Simulation summary

Crystal & Space group & System & Method & Remark & Result & expt. \\
\hline
orthorhombic Bi$_2$O$_3$ & Pbcn & - & optB86b-vdW & - & calculated largest energy gap near the Fermi level 2.000 eV; calculated electronic gap between occupied and empty levels 2.000 eV & Bi2O3 (α): band gap = 2.85 eV (indirect) \\
trigonal In$_2$GaAl$_3$P$_6$ & P3m1 & V$_{P}^{0}$ center (site 1 of 6), supercell of 36 atoms & HSE06 & doubtful & calculated largest energy gap near the Fermi level 0.778 eV; total spin moment per cell 1 Bohr magnetons & - \\
trigonal Mg$_3$Cd$_3$STe$_5$ & P3m1 & Hg$_{Cd}$ center (next to 3 S and 1 Te), site fraction 1/12 & HSE06 & - & calculated largest energy gap near the Fermi level 1.190 eV; calculated electronic gap between occupied and empty levels 1.190 eV & - \\
rhombohedral Mg$_2$InVO$_6$ & R3 & Ti$_{V}$ center, site fraction 1/4 & HSE06 & - & calculated largest energy gap near the Fermi level 3.250 eV; calculated electronic gap between occupied and empty levels 0.000 eV & - \\
trigonal GaAlSeS & P-3m1 & V$_{Ga}^{0}$ center, supercell of 32 atoms & HSE06+D3(BJ) & doubtful & calculated largest energy gap near the Fermi level 1.754 eV; total spin moment per cell 0.000 Bohr magnetons; largest atomic spin magnetic moment 0.000 Bohr magnetons & - \\
Ba2MnS3 & Pnma & - & B3LYP & not the ground state & calculated largest energy gap near the Fermi level 2.914 eV; calculated electronic gap between occupied and empty levels 2.914 eV; largest atomic spin magnetic moment 4.340 Bohr magnetons & ordered moment = 3.38 μB (orthorhombic Pnma, single crystal, for Mn, 4 K, single-crystal neutron diffraction) \\
cubic Nb$_3$Sb$_2$Te$_5$ & I-43m & Sn$_{Sb}$ center, site fraction 1/8 & optB86b-vdW & - & calculated largest energy gap near the Fermi level 0.728 eV; calculated electronic gap between occupied and empty levels 0.000 eV & - \\
CdSn3O4 & P21/m & neutral Cd-on-Sn antisite (site 2 of 3), 32-atom cell & r2SCAN & - & calculated largest energy gap near the Fermi level 0.603 eV; calculated electronic gap between occupied and empty levels 0.603 eV & - \\